Simulation summary

At the PBEsol+D3 level, SnSiC2 (space group P63mc) shows a calculated band gap of 1.5 eV. At the DFT-PBEsol level, bcc V shows an elastic constant C44 of 20.53 GPa, a melting point of 2227 K, a Poisson's ratio (Hill average) of 0.416, a longitudinal speed of sound in a polycrystal of 6.123 km/s, a transverse speed of sound in a polycrystal of 2.320 km/s and an elastic Debye temperature of 333.6 K. Measurements on it find a C44 of 43.2 GPa (bcc, 298 K), a melting point of 1900 °C (high purity), a Poisson's ratio of 0.365 (isotropic), a longitudinal speed of sound of 6023 m/s (293 K), a transverse speed of sound of 2774 m/s (293 K) and a Debye temperature of 380 K (low-temperature value). At the PBE+D3(BJ) level, WMoS3Se (space group P3m1) ((0001) in-plane biaxial strain of +1.6%, no out-of-plane cell relaxation) shows a mean distance to the nearest neighbour of 2.438 Å, a shortest distance from W to its first shell of neighbours of 2.417 Å and a longest distance from W to its first shell of neighbours of 2.536 Å. At the revPBE+D3(BJ) level, Laves phase CsBi2 (remark: doubtful: it includes the strain energy of another functional's geometry) shows a formation energy of -0.2 eV/atom. At the GW (G₀W₀@LDA) level, griceite (LiF) (-0.8% [001] uniaxial strain) shows a calculated band gap of 14.1 eV. Measurements on unstrained LiF (Fm-3m) find a band gap of 14.2 eV. According to TPSS, a sheet of MoO3 (-1.6% biaxial strain in its plane) has an electron affinity of 6.8 eV. At the DFT-PBE level, Au2BiAsO8 (space group C2) shows a hole mass (harmonic mean over directions) of 4.180 m_e. According to DFT (LDA), B2 MnRh (remark: without LO-TO splitting) has a highest zone-center phonon of 240 cm-1. According to MACE-MPA-0 (machine-learned potential), CoRuAl2 (space group P4/mmm) (-1.5% uniaxial strain along [001]) (remark: without LO-TO splitting) has a highest zone-center phonon of 373 cm-1. According to PBEsol+SOC, an atomically thin sheet of TeMoO6 (remark: doubtful) has an electron affinity of 8.0 eV. According to MS2, an atomically thin sheet of CuF2 (in the AgF2 lattice) has an electron affinity of 6.2 eV. According to r²SCAN+rVV10, TlBiSe2 (space group R-3m) ((0001) in-plane biaxial strain of +2%, no out-of-plane cell relaxation) has an energy relative to the unstrained cell of 7.090 meV/atom and a mean in-plane stress, positive in tension of 1.891 GPa.